{"compound": "Pb4CdS4Se", "space_group": "R3m", "method": "r2SCAN", "volume [Å³ per atom]": 26}
{"compound": "Cs2NbO3F", "space_group": "I4mm", "system": "constrained to the Rb2NbO3F lattice", "method": "HSE06", "computed band gap [eV]": 3.0}
{"compound": "ZrGaNi6", "space_group": "P4/mmm", "method": "MACE-MPA-0 (machine-learned potential)", "remark": "without LO-TO splitting", "highest zone-center phonon [cm⁻¹]": 244}
{"compound": "C7H5P", "space_group": "Pc", "system": "pressure: 0.5 GPa", "method": "HSE06+D3", "volume [Å³ per atom]": 12}
{"compound": "GeIn4STe6", "space_group": "P-3m1", "method": "vdW-DF3-opt1", "formation energy [eV per atom]": -0.2}
{"compound": "TiSn2NbSe8", "space_group": "P3m1", "system": "constrained to the TiSn2NbS8 lattice", "method": "BEEF-vdW", "density of states within about 0.4 eV of the Fermi level [states/eV per atom]": 0.326}
{"compound": "cubic PbZrO3", "space_group": "Pm-3m", "method": "G0W0+BSE", "remark": "doubtful: the result may have an error that comes from the set-up or the analysis", "reflectance at 589 nm [%]": 24.44, "refractive index at 589 nm": 2.955, "lab value": "PbZrO3 (Pbam): refractive index = 2.18 (at 589 nm, middle principal value)"}
{"compound": "MoCr4In", "space_group": "F-43m", "method": "PET-OMat-S (machine-learned potential)", "bulk modulus [GPa]": 205}
{"compound": "Ba3MoS6", "space_group": "C2/m", "method": "r²SCAN0", "remark": "doubtful", "computed smallest direct gap [eV]": 1.482}
{"compound": "Ru6Ge2Si", "space_group": "P-62m", "method": "PET-OMat-S (machine-learned potential)", "volume [Å³ per atom]": 14}
{"compound": "tetragonal strontium stannate", "system": "pressure: 1.5 GPa", "method": "PBEsol", "volume [Å³ per atom]": 13, "lab value": "SrSnO3 (Pnma) at ambient pressure: volume = 13.13 Å³/atom (diffraction)"}
{"compound": "strontium aluminum niobate", "space_group": "Fm-3m", "system": "(111) in-plane biaxial strain of +2.25%, no out-of-plane cell relaxation", "method": "HISS", "computed smallest direct gap [eV]": 5.243, "energy relative to the unstrained cell [meV/atom]": 16.83, "mean in-plane stress, positive in tension [GPa]": 9.836}
{"compound": "Sr2Pt3ZnSb4", "space_group": "P-4m2", "method": "r²SCAN+SOC", "density of states within about 0.2 eV of the Fermi level [states/eV per atom]": 0.293}
{"compound": "36H-silicon carbide", "method": "PBEsol", "static dielectric constant": 11, "lab value": "SiC (6H, P63mc): static permittivity = 9.66"}
{"compound": "A15 niobium-tin", "system": "-3% (110) biaxial strain", "method": "PET-OMat-S (machine-learned potential)", "volume [Å³ per atom]": 18, "lab value": "unstrained Nb3Sn (Pm-3n): volume = 18.64 Å³/atom (diffraction)"}
{"compound": "Pd2Pb3", "space_group": "P63/mmc", "method": "PET-OMAD-S (machine-learned potential)", "remark": "without LO-TO splitting", "highest zone-center phonon [cm⁻¹]": 147}
{"compound": "CsLiHgTe2", "space_group": "I-4m2", "method": "r2SCAN", "formation energy [eV per atom]": -0.9}
{"compound": "IrPd2NiSi4", "space_group": "Pm", "method": "SevenNet-l3i5 (machine-learned potential)", "lowest optical phonon at the zone centre (negative if imaginary) [cm⁻¹]": 56.57}
{"compound": "Ir2P3N", "space_group": "P21", "method": "HSE03", "computed band gap [eV]": 0.8}
{"compound": "Ba2NbO4", "space_group": "I4/mmm", "method": "HSEsol", "density of states within about 0.2 eV of the Fermi level [states/eV per atom]": 0.266}
{"compound": "V4WCr3N4", "space_group": "Amm2", "system": "constrained to the Nb4WCr3N4 lattice", "method": "WC", "density of states within about 0.4 eV of the Fermi level [states/eV per atom]": 0.700}
{"compound": "lead metaantimonate", "space_group": "Pmma", "method": "MACE-MPA-0 (machine-learned potential)", "bulk modulus [GPa]": 93}
{"compound": "Bi3GaS3Te3", "space_group": "Pm", "system": "+1.2% (001) biaxial strain", "method": "HSE06", "onset of strong absorption (10 per μm) [eV]": 2.107, "reflectance at 589 nm [%]": 43.00, "refractive index at 589 nm": 4.762, "extinction coefficient at 589 nm": 0.464, "refractive index at 193 nm": 0.940, "extinction coefficient at 193 nm": 1.803}
{"compound": "Al7PAs2Sb4", "space_group": "R3m", "method": "r²SCAN+D4", "electron effective mass [electron masses]": 0.18}
{"compound": "Fe2Co2Ga", "space_group": "R-3m", "method": "LDA", "volume [Å³ per atom]": 11}
{"compound": "barium dititanate", "space_group": "C2/m", "system": "applied [100]–[010] shear of +3.38%", "method": "r²SCANh", "remark": "doubtful: the cells may differ in a second way, such as a distortion that only some of them made, so their differences needn't come from the stated change", "computed band gap [eV]": 3.3, "lab value": "BaTi2O5 (C2): optical gap = 3.4 eV (roughly, at an unstated temperature, from the optical absorption edge, on a single crystal)"}
{"compound": "Co2ZrSi2", "space_group": "I4/mmm", "system": "-1.5% (100) biaxial strain", "method": "r²SCAN+rVV10", "density of states within about 0.2 eV of the Fermi level [states/eV per atom]": 0.458}
{"compound": "La2Rh3Al", "space_group": "R-3m", "method": "PBEsol", "density of states within about 0.2 eV of the Fermi level [states/eV per atom]": 0.401, "shear modulus (Hill average) [GPa]": 44.57, "Young's modulus (Hill average) [GPa]": 119.5, "elastic constant C11 [GPa]": 202.3, "elastic constant C12 [GPa]": 60.54, "elastic constant C13 [GPa]": 93.72}
{"compound": "TaVS5", "space_group": "P-1", "method": "r2SCAN", "density of states within about 0.4 eV of the Fermi level [states/eV per atom]": 0.468}
{"compound": "cobalt(III) bromide", "space_group": "C2/m", "method": "rev-vdW-DF2", "shear modulus (Hill average) [GPa]": 13.75, "Young's modulus (Hill average) [GPa]": 34.84, "Poisson's ratio (Hill average)": 0.267}
{"compound": "Y5Rh2O12", "space_group": "C2/m", "system": "pressure: 4 GPa", "method": "HSE06", "magnetic moment [μB per atom]": 0.2}
{"compound": "rhombohedral lanthanum aluminate", "space_group": "R-3c", "system": "applied [0001]–[11-20] shear of +4.5%", "method": "vdW-DF2", "hole mass (harmonic mean over directions) [m_e]": 1.443}